Computed values

We ran r2SCAN meta-GGA on hexagonal lutetium hydroxide and found that its cell volume per atom is 8.2 Å^3/atom.
We ran r²SCAN+rVV10 on MnCaSi (space group P4/nmm) and found that its mass per unit volume is 3.32 g cm⁻³, its energy above the lowest-energy combination of other phases is -71 meV per atom and its cohesive energy Ec is 4.03 eV per atom.
When CsClO4·H2O (space group C2) is calculated with HSE06 hybrid DFT, the theoretical energy gap is 7.72 eV.
When U3P3S (space group Cc) is calculated with r2SCAN meta-GGA, the theoretical energy gap is 0.00 eV.
We ran r²SCAN+rVV10 on HfCdTl2Se4 (space group I-42m) and found that its cell volume per atom is 27.8 Å^3/atom.
We ran r2SCAN meta-GGA on OsFeSr2O6 (space group Fm-3m) and found that its maximum local magnetic moment is 3.82 μB and its μ_0M_s is 0.00 T.
We ran r²SCAN+rVV10 on Cu3Te2O6Br2 (space group C2/m) and found that its theoretical minimum vertical gap between the valence and conduction bands is 1.04 eV.
When Pd3Sc4Li3 (space group P4/mmm) is calculated with DFT (PBE), the cell volume per atom is 19.1 Å^3/atom.
When CsGeCl3 (R3m) is measured, the highest zone-centre phonon is 237 cm⁻¹ (powder, unpolarised Raman). We ran a learned potential, harmonic, on a structure that the potential relaxed and DFT didn't on CsGeCl3 (space group Ama2) and found that its wavenumber of the lowest-lying q = 0 optical phonon computed with an ML potential (negative for an unstable mode) is -10 cm-1, its MLIP highest zone-center phonon frequency without the non-analytical correction is 334 cm-1, its lowest vibrational wavenumber among modes that double the unit cell (machine-learned force field, negative when imaginary) is -14 cm-1, its frequency of the most unstable phonon mode with a machine-learned interatomic potential (negative, or 0 if all modes are stable) is -14 cm-1 and its highest phonon frequency from a machine-learned interatomic potential is 345 cm-1.
When Pt3Na2S4 (space group R-3m) is calculated with HSE06 hybrid DFT, the E_f is -0.72 eV per atom.
When TaCuS2 (space group P6_3mc) is calculated with r2SCAN meta-GGA, the theoretical energy gap is 0.00 eV.
We ran r²SCAN+U+rVV10 on Fe(OH)3·H2O (space group Pc) and found that its cell volume per atom is 7.0 Å^3/atom.